Simulation summary

Formula & Symmetry & System & Method & Calculated band gap [eV] & experimental value \\
\hline
CaRuO4 & I41/amd & -2% biaxial strain in the (001) plane & DFT-HSE06 & 2.41 & - \\
PbSi₄O₉ & #188 & - & LAK & 3.64 & - \\
SC16 GaAs & - & uniaxial strain ∥ [111]: -4.5%, transverse dimensions constant & PBEsol+D3(BJ) & 0.00 & unstrained GaAs (ZnS type, F-43m): band gap 1.35 eV (298 K) \\
Ru₃Ge & #225 & - & GAM & 0.00 & - \\
Y2Cu4Bi5 & I4/mmm & - & DFT-r2SCAN & 0.00 & - \\
MgScAu₄Zn₂ & #166 & R-3m chemical order, 100% hetero-pairs & DFT (LDA) & 0.00 & - \\
YLu₂Au₃ & #123 & - & WC+SOC & 0.00 & - \\
SnMgSSe & - & two-dimensional crystal, biaxially strained in plane by +2.25% & WC & 1.26 & - \\
α-GeSe & Pnma & +3% biaxial strain in the (001) plane, other dimensions held & DFT-HSE06 & 1.61 & unstrained GeSe (Pnma): band gap 1.2 eV (optical) \\
N & #194 & under biaxial strain of +2% in the (0001) plane & GLLB-SC & 11.13 & N2 (Pa-3): optical gap 8.5 eV (film, 6 K, VUV absorption) \\
NbO & #119 & - & HISS & 0.00 & NbO (NaCl type, Pm-3m): band gap 0 eV (a metal, no gap) \\
Zr₃W₃C₅ & #8 & under biaxial strain of -1% in the (001) plane & DFT-PBEsol & 0.00 & - \\
CuCo5 & Cmmm & - & mBEEF & 0.00 & - \\
LuRu₂GeSi & #107 & keeping the LaRu₂GeSi lattice & DFT-PBEsol & 0.00 & - \\
TiVIr₆ & #187 & - & rev-vdW-DF2 & 0.00 & - \\
ZrPt₆Cu & #123 & under 16 GPa pressure & HSE12s & 0.00 & - \\
Ca₂UCdO₆ & #225 & - & DFT-r2SCAN & 1.90 & - \\
HfVMo₂N₂ & #38 & keeping the TiVMo₂N₂ lattice & DFT-r2SCAN & 0.00 & - \\
CsSrCO₃F & #187 & under biaxial strain of -3% in the (11-20) plane & DFT (LDA) & 4.29 & - \\
Cr₄AgHgSe₈ & #216 & uudd state & DFT (LDA) & 0.00 & - \\
In₅AlSb₆ & #156 & - & optB88-vdW & 0.00 & - \\
δ′-Ti₂N & - & - & DFT-HSE06 & 0.00 & - \\
PbHg₃Te₄ & #160 & - & DFT-HSE06 & 0.62 & - \\
Cu₂ZrO₃ & #11 & - & HSE06+D3(BJ) & 2.72 & - \\